Computed values

cobalt aluminide (space group P4/mmm, No. 123), same cell size and shape as TaAl
functional: DFT-PBEsol
density of states within about 0.2 eV of the Fermi level: 1.753 states/eV per atom
mean Fermi velocity: 2.099 10⁵ m/s
spin polarisation near the Fermi level: -69.02 %
largest spin moment on one atom: 1.014 μB
Drude plasma energy (mean over directions): 4.865 eV
Drude plasma energy (in the basal plane): 4.329 eV

Hf2Ge (space group I4/mcm)
functional: DFT (LDA)
volume: 18 Å³ per atom

Heusler ScPd$_2$Ga
functional: DFT (LDA)
volume: 15 Å³ per atom
expt.: volume 15.97 Å³/atom (diffraction)

Na (space group Im-3m), +1% biaxial strain in the (110) plane
functional: DFT-PBEsol
remark: doubtful
volume: 37 Å³ per atom
expt.: unstrained Na (Im-3m): volume 39.49 Å³/atom (293 K, diffraction)